formula; space group; system; theory; result; expt.
SnCd3Se3Te; Pm; with the lattice vectors of SnGe3Se3Te; rev-vdW-DF2; "⟨dNN⟩ 2.757 Å; ⟨dNN⟩ (Cd site, 3-fold coordination) 2.752 Å"; -
Cs2Cd2Cl3Br3; P-6m2; -; HSE06@PBE; theoretical smallest direct gap 4.255 eV; -
Co2Sn; P63/mmc; 6 GPa; DFT-LDA; magnetic moment 0.4 μB/atom; Co2Sn (P63/mmc) at ambient pressure: saturation moment per atom 0.2667 μB (polycrystal, 10 K, magnetometry)
rock salt vanadium nitride; Fm-3m; with the lattice vectors of TiN; GGA-PBEsol; "DOS near EF (about ±0.2 eV) 0.939 states/eV per atom; Fermi-surface average of vF 4.063 10⁵ m/s; maximum local spin moment 0.000 Bohr magnetons"; -
FeCo3; Cmmm; +2.4% biaxial strain in the (001) plane; revTPSS; magnetic moment 1.9 μB/atom; -
KRbAl2Ge2O8; P3; biaxial ε∥ = +3%, (0001) plane; GGA-PBE; "unit cell dimension a 5.535 Å; length of lattice vector c 9.112 Å; calculated density 3.103 g/cc; ⟨dNN⟩ 1.964 Å; minimum first-shell coordination distance d_min of Al 1.754 Å; largest Al–ligand distance in the first coordination shell 1.788 Å"; -
ZrSe2; -; sheet, +3% uniaxial strain in its plane, at right angles to a shortest lattice vector; GGA-PBEsol; "⟨dNN⟩ 2.678 Å; out-of-plane distance between the outermost atoms 3.116 Å; minimum first-shell coordination distance d_min of Zr 2.678 Å; largest Zr–ligand distance in the first coordination shell 2.702 Å; in-plane transverse strain -0.538 %"; -
Ta2NbCo9; P-3m1; uniaxial strain ε = +3% along [11-20]; r²SCAN; "unit cell dimension a 5.097 Å; length of lattice vector c 6.204 Å; calculated density 11.50 g/cc; ⟨dNN⟩ 2.541 Å; minimum first-shell coordination distance d_min of Nb 2.541 Å; largest Nb–ligand distance in the first coordination shell 2.623 Å"; -